First-principles data

Crystal & Symmetry & System & Functional & Remark & Result & measured \\
\hline
Ag$_{6}$Pd$_{2}$Pt & C2/m & - & r2SCAN & - & a-axis length 8.981 Å; b lattice parameter 4.051 Å; c-axis length 8.552 Å; density 11.87 g/cm^3; average nearest-neighbor distance 2.831 Å; β angle of the conventional unit cell 108.3 ° & - \\
Pb$_{6}$SSe$_{2}$Te$_{3}$ & P3m1 & I$_{\mathrm{Se}}$ (site 2 of 2), site fraction 1/8 & r2SCAN & - & a-axis length 4.496 Å; c-axis length 21.95 Å; avg. dopant–NN distance (6 neighbors) 3.344 Å; ΔV/V (per-atom volumes) 1.404 % & - \\
BaAs$_{3}$ & P2$_{1}$/c & - & r2SCAN & - & a-axis length 6.756 Å; b lattice parameter 8.075 Å; c-axis length 8.854 Å; density 5.146 g/cm^3; average nearest-neighbor distance 2.677 Å; β angle of the conventional unit cell 104.6 ° & - \\
W$_{2}$Ta$_{2}$SSe$_{7}$ & P3m1 & - & r²SCAN+D3(BJ) & - & a-axis length 3.354 Å; c-axis length 25.80 Å & - \\
post-perovskite MgSiO$_{3}$ & - & Ta$_{\mathrm{Mg}}$, site fraction 1/12 & HSE06 & - & a-axis length 2.683 Å; b lattice parameter 9.249 Å; c-axis length 6.653 Å; avg. dopant–NN distance (8 neighbors) 2.269 Å; ΔV/V (per-atom volumes) 2.079 % & - \\
Sn$_{2}$InAu$_{7}$Sb$_{2}$ & Fmmm & - & r2SCAN & - & a-axis length 5.837 Å; b lattice parameter 5.839 Å; c-axis length 32.52 Å & - \\
RhLa$_{4}$O$_{7}$ & C2/m & - & r2SCAN & - & a-axis length 13.61 Å; b lattice parameter 3.949 Å; c-axis length 9.464 Å & - \\
MoP$_{2}$ & Cmc2$_{1}$ & As$_{\mathrm{P}}$ (5-fold site), with 6.25% arsenic & r2SCAN & - & a-axis length 3.170 Å; b lattice parameter 11.23 Å; c-axis length 5.022 Å; avg. dopant–NN distance 2.241 Å; ΔV/V (per-atom volumes) 0.981 % & - \\
SrScP & P4/nmm & Cl substituting for P, 1 in 8 & r2SCAN & - & a-axis length 4.174 Å; c-axis length 9.839 Å; avg. dopant–NN distance (4 neighbors) 2.732 Å; ΔV/V (per-atom volumes) -0.002 % & - \\
ZrPt2S3Se3 & P3m1 & - & r²SCAN+D3(BJ) & - & a-axis length 3.658 Å; c-axis length 16.58 Å & - \\
B-type Sc$_{2}$O$_{3}$ & C2/m & vanadium on the Sc site (site 3 of 3), site fraction 1/12 & r2SCAN & - & a-axis length 13.24 Å; b lattice parameter 3.189 Å; c-axis length 7.995 Å; avg. dopant–NN distance (6 neighbors) 2.053 Å; ΔV/V (per-atom volumes) -1.163 % & - \\
La$_{4}$Ge$_{2}$As & I$\bar{4}$2d & - & r2SCAN & - & a-axis length 9.346 Å; c-axis length 9.320 Å & - \\
Cr$_{6}$ZrP$_{4}$ & P$\bar{6}$m2 & - & r2SCAN & - & a-axis length 7.024 Å; c-axis length 3.182 Å & - \\
Zn$_{8}$PtCa$_{3}$ & R$\bar{3}$m & - & r2SCAN & - & a-axis length 5.384 Å; c-axis length 25.80 Å & - \\
Ta$_{4}$ZrHf & F$\bar{4}$3m & - & r2SCAN & - & a-axis length 7.834 Å & - \\
Hf2Ti5N7 & R-3m & O substituting for N (site 1 of 4), 14.3% O & r2SCAN & - & a-axis length 3.031 Å; avg. dopant–NN distance (6 neighbors) 2.318 Å; ΔV/V (per-atom volumes) 0.003 % & - \\
Ga$_{2}$PSb & P1 & - & r2SCAN & - & a-axis length 4.094 Å; b lattice parameter 7.103 Å; c-axis length 10.80 Å & - \\
MgHgSi2P4 & I-4 & In substituting for Mg, 1 in 8 & r2SCAN & - & a-axis length 5.695 Å; c-axis length 10.39 Å; avg. dopant–NN distance (4 neighbors) 2.570 Å; ΔV/V (per-atom volumes) 0.423 % & - \\
Mg$_{2}$SiO$_{4}$ & P$\bar{3}$m1 & Zn$_{\mathrm{Mg}}$ (site 2 of 2), site fraction 1/12 & HSE06 & - & a-axis length 5.951 Å; c-axis length 4.783 Å; avg. dopant–NN distance (6 neighbors) 2.105 Å; ΔV/V (per-atom volumes) 0.281 % & - \\
Pt$_{3}$SnS$_{4}$Se$_{4}$ & P$\bar{3}$m1 & Cl$_{\mathrm{S}}$ (site 1 of 2), site fraction 1/16 & r²SCAN+D3(BJ) & - & a-axis length 3.663 Å; c-axis length 21.71 Å; avg. dopant–NN distance (3 neighbors) 2.563 Å; ΔV/V (per-atom volumes) 0.652 % & - \\
LiBr & F-43m & S substituting for Br, 1 in 27 & r2SCAN & - & a-axis length 5.840 Å; avg. dopant–NN distance (4 neighbors) 2.470 Å; ΔV/V (per-atom volumes) -0.401 % & - \\
Ag2GeSTe2 & Cm & Mg substituting for Ag, 1 in 12 & r2SCAN & - & a-axis length 7.361 Å; b lattice parameter 13.11 Å; c-axis length 6.997 Å; avg. dopant–NN distance (4 neighbors) 2.729 Å; ΔV/V (per-atom volumes) 0.601 % & - \\
Sb$_{2}$AsS$_{2}$ & C2/m & - & r²SCAN+rVV10 & - & a-axis length 10.89 Å; b lattice parameter 3.952 Å; c-axis length 12.54 Å; β angle of the conventional unit cell 114.6 ° & - \\
MnSrSi & - & (100) slab, slab thickness of about 10 Å, surface indexed in the ordered cell & PBEsol & - & a-axis length 3.926 Å; b lattice parameter 9.002 Å; average nearest-neighbor distance 2.557 Å; out-of-plane distance between the outermost atoms 8.100 Å & - \\
CsFeMo2O8 & P-3 & - & r2SCAN & not the ground state & a-axis length 5.563 Å; c-axis length 8.222 Å & - \\
InAl3P4 & Pm & Zn substituting for Al (site 2 of 3), 1 in 12 & r2SCAN & - & a-axis length 6.504 Å; b lattice parameter 3.910 Å; c-axis length 6.820 Å; avg. dopant–NN distance (4 neighbors) 2.366 Å; ΔV/V (per-atom volumes) -0.273 % & - \\
Nb$_{3}$Sc$_{2}$Ge$_{3}$ & Amm2 & - & r2SCAN & - & a-axis length 5.412 Å; b lattice parameter 13.65 Å; c-axis length 7.784 Å & - \\
Y$_{2}$CN$_{2}$O$_{2}$ & P$\bar{3}$m1 & - & HSE06 & - & a-axis length 3.705 Å; c-axis length 8.155 Å; density 4.278 g/cm^3; average nearest-neighbor distance 1.793 Å; minimum interatomic distance 1.222 Å & - \\
SnNiY & P31m & Al$_{\mathrm{Sn}}$, site fraction 1/9 & r2SCAN & - & a-axis length 7.213 Å; c-axis length 3.916 Å; avg. dopant–NN distance (4 neighbors) 2.662 Å; ΔV/V (per-atom volumes) -1.045 % & - \\
Fr$_{3}$TeSe & P3 & - & r2SCAN & - & a-axis length 9.884 Å; c-axis length 6.073 Å & - \\
SrSb$_{2}$ & P2$_{1}$/m & - & PBEsol & - & a-axis length 4.824 Å; b lattice parameter 4.331 Å; c-axis length 8.938 Å & a = 4.887, b = 4.28, c = 9.177 Å (experimental cell quoted from ICSD entry 52307, on the paper's own axes) \\
Sn$_{5}$Ag & Cmmm & - & r2SCAN & - & a-axis length 5.045 Å; b lattice parameter 14.46 Å; c-axis length 4.216 Å; density 7.577 g/cm^3; average nearest-neighbor distance 3.127 Å; minimum interatomic distance 3.041 Å & - \\